First-principles data

With HSE, we obtain for CuAsTe (space group Pnma) a calculated E<sub>g</sub> of 0.00 eV.

Calculations on tetragonal HfZr<sub>2</sub>NbN<sub>4</sub> (space group I4/mmm, #139) with r²SCAN yield a calculated E<sub>g</sub> of 0.00 eV.

Calculations on tetragonal LaRhAu<sub>2</sub> (space group I4/mmm, #139) with HSE yield a calculated E<sub>g</sub> of 0.00 eV.

Experimentally, Cu4O3 (I41/amd) has an optical gap of 1.37 eV (the onset of strong absorption, above a weaker tail, at room temperature, by optical absorption, on a film). With BEEF-vdW, we obtain for paramelaconite (Cu<sub>4</sub>O<sub>3</sub>) a calculated E<sub>g</sub> of 0.00 eV.